DFT results

According to HSE06, Ca₂CdP₂ in Cmc2₁ has a calculated minimum direct band gap of 2.03 eV, a calculated Eg (with SOC) of 2.02 eV, a D_calc of 3.54 g/cm³ and a decomposition energy (negative if stable) of -43 meV/atom. Measurements on Ca2CdP2 (Cmc21) find an optical gap of 1.98 eV (at an unstated temperature, by optical measurements). According to HSE06, 3R-CuScO₂ has a calculated minimum direct band gap of 3.68 eV, a D_calc of 4.56 g/cm³ and a decomposition energy (negative if stable) of -13 meV/atom. Experimentally, it has an optical gap of 3.88 eV (3-layer polytype, powder, UV-vis absorption spectra). According to HSEsol, MgTiN2 in R-3m has a calculated minimum direct band gap of 2.58 eV, a D_calc of 4.37 g/cm³ and a decomposition energy (negative if stable) of -130 meV/atom. At the HSE06 level, PbSnO₄ in P3₁21 shows a calculated minimum direct band gap of 2.26 eV.